Calculated properties

Crystal, Symmetry, Case, lab value, Functional, Remark, Result
Ni₃Fe, No. 10, -, "Ni3Fe (Cu3Au type (L1_2), Pm-3m): ordered moment 2.97 μB (for Fe, 298 K, neutron diffraction and magnetization)", r²SCAN, -, density of states within about 0.2 eV of the Fermi energy 0.839 states/eV per atom; electron spin polarization in an energy window around E_F -68.51 %; highest spin magnetic moment among all atomic sites 2.948 μ_B
Zr3Cd, Pm-3m, -, -, PBE, -, mean atomic volume 22.2 Å³ per atom
potassium selenide, No. 225, lattice parameters set to Rb₂Se values, -, HSE06@PBE, -, calculated VBM–CBM gap 2.61 eV
NaSn₂, No. 139, -, "NaSn2 (C2/m): volume 28.91 Å³/atom (150 K, diffraction)", r²SCAN, -, mean atomic volume 27.7 Å³ per atom
Al2SeS, -, "sheet, -1% biaxial strain in its plane", -, HSE06@PBE, doubtful, conduction band minimum below the vacuum level 3.66 eV
B2 TiCu, -, -, "TiCu (amorphous): Young's modulus 96.7 GPa (293 K), Poisson's ratio 0.36 (293 K)", PBEsol, -, Young's modulus (Voigt–Reuss–Hill average) 57.92 GPa; ν (Hill average) 0.439
Cu2ZnSnO4, P-3m1, -1.5% biaxial strain in the (0001) plane, -, PBEsol, -, density of states within about 0.2 eV of the Fermi energy 0.564 states/eV per atom; strain energy 3.136 meV atom⁻¹; average in-plane stress (σ_xx + σ_yy)/2 (tensile > 0) -2.177 GPa
bismuth antimonide, No. 123, relaxed from Pm, -, PBEsol, doubtful, mean Fermi velocity ⟨v_F⟩ 13.09 10⁵ m/s
ordered GaP₀.₄As₀.₆, No. 160, -, "GaP0.4As0.6 (alloy, F-43m): band gap 1.91 eV (300 K)", PBEsol, -, calculated VBM–CBM gap 0.84 eV
Mo₂CrN₃, No. 36, +2.4% (001) biaxial strain, -, PET-OMat-S (machine-learned potential), -, mean atomic volume 9.8 Å³ per atom
PbSrZrSnO₆, No. 123, -, -, MACE-MPA-0 (machine-learned potential), -, E_f -2.44 eV/atom
Mn2PtNi5, Cmmm, -, -, PBE, -, calculated VBM–CBM gap 0.00 eV
SiPCl, No. 1, +1.6% strain applied along the [001] axis, -, r2SCAN+D3(BJ), -, a-axis lattice constant 5.443 Å; lattice parameter b 5.416 Å; c-axis length 6.261 Å; mass per unit volume 1.975 g/cm3; average nearest-neighbor distance 2.077 Å; shortest Si–neighbor distance in the first coordination shell 2.051 Å
SnZrS₄, No. 164, -, -, LDA, -, calculated VBM–CBM gap 0.60 eV
IrNi₂Cu₂, No. 166, -, -, r²SCAN, doubtful: it includes the strain energy of another functional's geometry, E_f 0.06 eV/atom
tantalum(IV) sulfide, -, two-dimensional crystal, -, PBE, -, vacuum work function 5.91 eV